First-principles data

| formula | space group | experiment | theory | volume per atom [Å3/atom] |
|---|---|---|---|---|
| BaPt | P63/mmc | volume = 30.01 Å³/atom (293 K, diffraction) | r2SCAN+rVV10 | 30 |
| La2Sc2O | P4/mmm | - | r2SCAN+rVV10 | 24 |
| Tb5HgSe4 | No. 87 | - | r2SCAN+rVV10 | 25 |
| Sc4SbTe3 | No. 194 | - | DFT (r2SCAN) | 26 |
| MnFe5Ga4 | No. 47 | - | DFT (r2SCAN) | 13 |
| Pd2PtBi | No. 51 | - | r2SCAN+rVV10 | 17 |
| Na3Fe5O9 | No. 15 | volume = 12.59 Å³/atom (diffraction) | r2SCAN+U+rVV10 | 12 |
| hexagonal La2O2S | No. 164 | volume = 19.70 Å³/atom (diffraction) | DFT (r2SCAN) | 20 |